Within PBEsol, L12 Pt3Sn in Pm-3m (at 6 GPa) is found to have a lattice constant a of 3.974 Å, a density of 18.62 g/cm³, a mean distance to the nearest neighbour of 2.810 Å, a shortest distance from Sn to its first shell of neighbours of 2.810 Å, a longest distance from Sn to its first shell of neighbours of 2.810 Å and a change in volume of -2.406 %. Experimentally, Pt3Sn (cP4, Pm-3m) at ambient pressure has a = 3.99 Å.
hcp elemental cadmium was studied in r2SCAN, where its lattice constant a equals 2.963 Å, its lattice constant c equals 5.791 Å, its density equals 8.479 g/cm³ and its mean distance to the nearest neighbour equals 2.963 Å. When it is measured, a = 2.979, c = 5.616 Å (hcp, 293 K) and the density is 8.65 g/cm³ (distorted hexagonal).
Within PBEsol, rutile GeO2 in P42/mnm (+3% biaxial strain in the (001) plane) is found to have a lattice constant a of 4.554 Å, a lattice constant c of 2.836 Å, a density of 5.908 g/cm³, a mean distance to the nearest neighbour of 1.877 Å, a shortest distance from Ge to its first shell of neighbours of 1.877 Å and a longest distance from Ge to its first shell of neighbours of 1.991 Å. In experiments on unstrained GeO2 (rutile structure, P42/mnm), the density is 6.279 g/cm³ (298 K). In experiments on unstrained GeO2 (rutile, P42/mnm), a = 4.395, c = 2.859 Å.
tetragonal LaCu$_2$Si$_2$ (lanthanum copper silicide) in I4/mmm, No. 139 was studied in PBEsol, where its lattice constant a equals 4.102 Å, its lattice constant c equals 9.848 Å, its density equals 6.458 g/cm³ and its mean distance to the nearest neighbour equals 2.550 Å. Measurements on it find a = 4.152, c = 9.932 Å (ThCr2Si2 type, powder, 300 K, X-ray diffraction).
Within PBEsol, fluorite CdF2 in Fm-3m (at 5 GPa) is found to have a lattice constant a of 5.322 Å, a density of 6.626 g/cm³, a mean distance to the nearest neighbour of 2.305 Å, a shortest distance from Cd to its first shell of neighbours of 2.305 Å, a longest distance from Cd to its first shell of neighbours of 2.305 Å and a change in volume of -4.048 %. When CdF2 (Fm-3m) at ambient pressure is measured, the density is 6.33 g/cm³ (298 K). When CdF2 (cF12, Fm-3m) at ambient pressure is measured, a = 5.39 Å.
cubic Li$_2$O (dilithium oxide) in Fm$\bar{3}$m, No. 225 (at a pressure of 9 GPa) was studied in PBEsol, where its lattice constant a equals 4.451 Å, its density equals 2.251 g/cm³, its mean distance to the nearest neighbour equals 1.927 Å, its shortest distance from Li to its first shell of neighbours equals 1.927 Å, its longest distance from Li to its first shell of neighbours equals 1.927 Å and its change in volume equals -8.573 %. Measurements on Li2O (Fm-3m) at ambient pressure find a = 4.627 Å (diffraction) and a density of 2.013 g/cm³ (given as specific gravity).
Within PBEsol, cubic boron monoarsenide in F$\bar{4}$3m, No. 216 is found to have a lattice constant a of 4.769 Å, a density of 5.252 g/cm³, a mean distance to the nearest neighbour of 2.065 Å, a shortest distance from B to its first shell of neighbours of 2.065 Å and a longest distance from B to its first shell of neighbours of 2.065 Å. As measured, it has a = 4.777 Å (zinc blende, single crystal, 300 K, single-crystal XRD) and a density of 5.22 g/cm³.
MgGeN2 in P3m1 (+1.5% biaxial strain in the (0001) plane) was studied in PBEsol, where its lattice constant a equals 3.257 Å, its lattice constant c equals 5.335 Å, its density equals 4.233 g/cm³, its mean distance to the nearest neighbour equals 1.887 Å, its shortest distance from Mg to its first shell of neighbours equals 2.003 Å and its longest distance from Mg to its first shell of neighbours equals 2.153 Å. In the lab, unstrained MgGeN2 (Pna21) shows a density of 4.41 g/cm³ (X-ray density, X-ray powder diffraction).
tetragonal TaSiC$_2$ in P$\bar{4}$m2, No. 115 was studied in PBEsol, where its lattice constant a equals 3.204 Å, its lattice constant c equals 4.762 Å, its density equals 7.915 g/cm³ and its mean distance to the nearest neighbour equals 1.962 Å.
Na2Te in Fm-3m (at 4 GPa) was studied in PBEsol, where its lattice constant a equals 6.912 Å, its density equals 3.492 g/cm³, its mean distance to the nearest neighbour equals 2.993 Å, its shortest distance from Te to its first shell of neighbours equals 2.993 Å, its longest distance from Te to its first shell of neighbours equals 2.993 Å and its change in volume equals -13.52 %. In experiments on Na2Te (antifluorite, Fm-3m) at ambient pressure, a = 7.314 Å. In experiments on Na2Te (fluorite, Fm-3m) at ambient pressure, the density is 2.93 g/cm³ (X-ray).
Within PBEsol, Nowotny–Juza lithium zinc arsenide is found to have a lattice constant a of 5.883 Å, a density of 4.804 g/cm³, a mean distance to the nearest neighbour of 2.547 Å and a mean distance from As to its 8 nearest neighbours of 2.547 Å. In experiments on it, a = 5.91 Å (C1) and the density is 4.58 g/cm³ (zincblende).
Within r2SCAN, TiMoN in I-4m2 is found to have a lattice constant a of 4.239 Å, a lattice constant c of 7.934 Å, a density of 7.352 g/cm³ and a mean distance to the nearest neighbour of 2.087 Å.